Computed values

Crystal & Space group & Method & Remark & Formation energy from the elements [eV atom⁻¹] & experiment \\
\hline
Pb3 Si1 & #186 & DFT (PBE) & - & 0.4 & - \\
tetragonal zirconium trialuminide & - & revTPSS & doubtful: it includes the strain energy of another functional's geometry & -0.5 & formation enthalpy -206 kJ/mol (at 298 K, by solution calorimetry) \\
Cs2CdPbH6 & Fm-3m & PET-MAD-S 1.6 (machine-learned potential) & - & 0.0 & - \\
Ge1 Ni1 Pd1 Si1 & #25 & SevenNet-l3i5 (machine-learned potential) & doubtful: it relaxed to a cell whose proportions differ from the given one's by over 8% & -0.3 & - \\
Sb2SSeTe & R3m & PBE+D3(BJ) & - & -0.2 & - \\
cubic perovskite strontium hafnium oxide & - & RPBE & doubtful: it includes the strain energy of another functional's geometry & -3.2 & SrHfO3 (monoclinic): formation enthalpy -1827 kJ/mol \\
Al1 N3 Sc2 & #164 & PET-OMAD-S (machine-learned potential) & - & -1.8 & - \\
ordered Cd$_{0.5}$Hg$_{0.5}$Br$_2$ & #12 & DFT (LDA) & - & -1.1 & - \\
Au1 Bi1 O1 Se1 & #160 & DFT (PBE) & - & -0.3 & - \\
Hf3 S8 W1 & #44 & DFT (LDA) & doubtful: it includes the strain energy of another functional's geometry & -1.4 & - \\
Cu2PbSnTe4 & I-4 & DFT (r2SCAN) & doubtful: it includes the strain energy of another functional's geometry & -0.1 & - \\
PtCoNiAl & P4mm & DFT (PBE) & - & -0.3 & - \\